| formula | space group | case | lab value | method | remark | result |
|---|---|---|---|---|---|---|
| BeMg3N2O | P4/mmm, tetragonal | - | - | HISS | - | calculated band gap Eg 3.15 eV |
| GaRh6Mo | P4/mmm, tetragonal | - | - | PBEsol | - | ΔEf -0.33 eV atom⁻¹ |
| Sr3SiO | Pnma, orthorhombic | +2.25% shear deformation between [010] and [001] | - | r2SCAN | - | mh* (harmonic average over directions) 0.236 m_0; energy difference ΔE with respect to the unstrained lattice 1.467 meV/atom; tangential stress 0.807 GPa |
| CaRh3Ge2 | P6/mmm | -3% uniaxial strain along [0001], other dimensions held | - | r2SCAN | - | energy difference ΔE with respect to the unstrained lattice 16.64 meV/atom; uniaxial stress (tension positive) -10.66 GPa |
| PbMgS2 | P3m1 | at 8 GPa | - | AM05 | - | mh* (harmonic average over directions) 0.526 m_0 |
| MoRu6Co | Cmm2 | -1.6% uniaxial strain along [010] | - | MACE-MPA-0 (machine-learned potential) | - | atomic volume 13.7 Å³ per atom |
| Al2Ru3Si | Cmmm, orthorhombic | (100) plane strained biaxially by +4.5% | - | HSE06 | - | D(E) averaged from about 0.2 eV below to about 0.2 eV above EF 0.350 states/eV per atom |
| CuInTe2 | Pmn21 | - | CuInTe2 (I-42d): band gap = 1.0 eV | HSE06 | - | calculated lowest direct bandgap 0.418 eV |
| Sc2SbTe | R-3m, rhombohedral | - | - | r2SCAN | - | ΔEf -1.24 eV atom⁻¹ |
| CH4N2S | P21212 | - | - | HSE12s+SOC | - | calculated lowest direct bandgap 4.812 eV |
| Na4Cd4P2BiSb | Pm, monoclinic | +2.25% shear deformation between [100] and [010] | - | PET-MAD-S 1.6 (machine-learned potential) | - | energy difference ΔE with respect to the unstrained lattice 0.947 meV/atom; tangential stress 0.510 GPa |
| Ag6AsPS6 | R3 | at 0.5 GPa | - | r2SCAN | - | mh* (harmonic average over directions) 0.548 m_0 |
| Ag2BaGeSSe3 | Cm, monoclinic | - | - | MVS | - | calculated band gap Eg 1.30 eV |
| Pd4Co2Fe2As3P | Fmm2, orthorhombic | +1.2% shear deformation between [010] and [001] | - | HSE06 | - | D(E) averaged from about 0.4 eV below to about 0.4 eV above EF 0.397 states/eV per atom; energy difference ΔE with respect to the unstrained lattice 0.242 meV/atom; tangential stress 0.473 GPa |
| HgAu2SiSeTe3 | P1, triclinic | - | - | PET-OMAD-S (machine-learned potential) | - | atomic volume 29.0 Å³ per atom |
| Cu2W3Ta | Cmmm, orthorhombic | - | - | PET-MAD-S 1.6 (machine-learned potential) | - | atomic volume 14.9 Å³ per atom |
| C6H16Cu2N2O12 | P-1, triclinic | - | - | r2SCAN+D3(BJ) | without LO-TO splitting | highest Γ-point phonon frequency 3560 cm^-1 |
| Fr2AsOF5 | I4mm, tetragonal | -2.4% [110] uniaxial strain | - | r2SCAN+D4 | - | atomic volume 21.3 Å³ per atom |
| Ga3NAs2 | I-4m2, tetragonal | - | - | LDA | - | ΔEf -0.20 eV atom⁻¹ |
| Al4CuRu | C2/m, monoclinic | - | - | r2SCAN | - | shortest Cu nearest-neighbour distance 2.563 angstrom; first-shell Cu bond distance (max.) 3.170 angstrom |
| alpha-PbO2 | Pbcn, orthorhombic | -0.8% [100] uniaxial strain | - | PBEsol | - | energy difference ΔE with respect to the unstrained lattice 0.219 meV/atom; uniaxial stress (tension positive) -0.644 GPa |
| Ga2Al2N2PAs | Pm, monoclinic | - | - | PBEsol | - | atomic volume 15.5 Å³ per atom |
| GaV2Si | P63/mmc, hexagonal | - | - | HSE06 | - | incompressibility 141 GPa |
| Ir3MoHf4 | I4/mmm, tetragonal | - | - | rev-vdW-DF2 | - | D(E) averaged from about 0.2 eV below to about 0.2 eV above EF 0.379 states/eV per atom |